Calculations on BaCrS2 (P4/nmm, no. 129) with r2SCAN+SOC yield a magnetic moment of 1.0 μ_B/atom.
With GAM, we obtain for Cd6Zn2Se5Te3 (P3m1, no. 156) a V/N of 32 Å³ per atom.
With LDA, we obtain for CSi3 (P-4m2) a theoretical Eg of 0.0 eV.
With PBEsol, we obtain for Hf3ZrN4 (Pm-3m) an electronic DOS in a window of about ±0.2 eV centered on the Fermi energy of 0.307 states/eV per atom, an arithmetic mean of the Voigt and Reuss shear moduli of 170.8 GPa, an isotropic Young's modulus in the Voigt–Reuss–Hill (VRH) scheme of 427.6 GPa, a c11 of 649.2 GPa, a c12 of 106.7 GPa and a c44 of 124.1 GPa.
Calculations on FeCoPt2 (P4/mmm, no. 123) (on the lattice of MoCoPt2) with v2-sregTM yield a theoretical Eg of 0.0 eV.
Calculations on PdSiTe (Pca21) with HSE06 (remark: doubtful: the average over energy may be far from the value at the Fermi level itself, and can even change the other way) yield an electronic DOS in a window of about ±0.4 eV centered on the Fermi energy of 0.127 states/eV per atom.
With r2SCAN+D3(BJ), we obtain for C18H8N4Se2 (C2/m, no. 12) a mean distance between the Se site and its first-shell neighbors of 1.880 angstrom.
Calculations on Pb2SnS3 (Amm2) with HSE06 yield a theoretical smallest direct gap of 1.181 eV.
Calculations on Cs2Ba2PAs (P4mm, no. 99) with r2SCAN yield a c33 of 29.22 GPa, a c44 of 2.31 GPa and a νH of 0.343.
Calculations on CuIn5 (P4/mmm, no. 123) with r2SCAN (remark: doubtful) yield an electronic DOS in a window of about ±0.2 eV centered on the Fermi energy of 0.436 states/eV per atom.
Calculations on ScAgHfS4 (Imma, no. 74) with DD-PBE0 yield a theoretical Eg of 1.3 eV.
Calculations on Sr2MgBi2 (Cmc2_1, no. 36) with SevenNet-0 (machine-learned potential) yield a V/N of 36 Å³ per atom.
With G0W0+BSE, we obtain for SnAl2O4 (Cmcm, no. 63) an Eb (lowest direct exciton) of 0.373 eV, a lowest optically allowed excitonic transition energy of 2.753 eV and a n(589 nm) with excitonic effects of 2.560.
With AM05, we obtain for TiNi4Cd3 (I4/mmm, no. 139) an electronic DOS in a window of about ±0.2 eV centered on the Fermi energy of 0.581 states/eV per atom.
Calculations on trimanganese silicide (Mn3Si) (Pm-3n, no. 223) with PET-OMat-S (machine-learned potential) yield a ΔEf of -0.3 eV/atom. When Mn3Si (Fm-3m) is measured, the formation enthalpy is -25.6 kcal/mol (298 K).
Calculations on Mo2Ni (I4/mcm) (+1.6% biaxial strain in the (001) plane, other dimensions held) with SOGGA yield a theoretical Eg of 0.0 eV.
Calculations on ZrCo4Cu (F-43m, no. 216) (spins tetrahedral) with HSE06 yield a magnetic moment of 0.0 μ_B/atom.
With r2SCAN, we obtain for bismuth disulfide (BiS2) (C2/c, no. 15) a mean distance between the S site and its first-shell neighbors of 2.696 angstrom.
Calculations on RuIr (P-3m1, no. 164) (-3% biaxial strain in the (0001) plane) with r2SCAN yield an out-of-plane strain normal to (0001) of 2.031 %.
Calculations on Co2ClI5 (Amm2) (on the lattice of V2ClI5) with LDA yield a theoretical smallest direct gap of 0.415 eV.
With PET-MAD-S 1.6 (machine-learned potential), we obtain for X2-yttrium oxyorthosilicate a V/N of 13 Å³ per atom. As measured, it has a volume of 13.83 Å³/atom (diffraction).
With MACE-MPA-0 (machine-learned potential), we obtain for Cd2Ge3O8 (C2/m, no. 12) a V/N of 12 Å³ per atom.
With HSE06, we obtain for Eu2Zn7Al (P-4m2, no. 115) (+2% uniaxial strain along [110], other dimensions held) a spin polarisation in the vicinity of the Fermi level of -2.51 %, a largest local magnetic moment (spin contribution) of 7.004 Bohr magnetons, a strain-induced change in total energy of 1.797 meV atom⁻¹ and an applied uniaxial stress (σ > 0 for tension) of 1.355 GPa.
Calculations on Ag3Rh3Ir6Al4 (Cm, no. 8) (at 8 GPa) with r2SCAN yield an electronic DOS in a window of about ±0.4 eV centered on the Fermi energy of 0.782 states/eV per atom.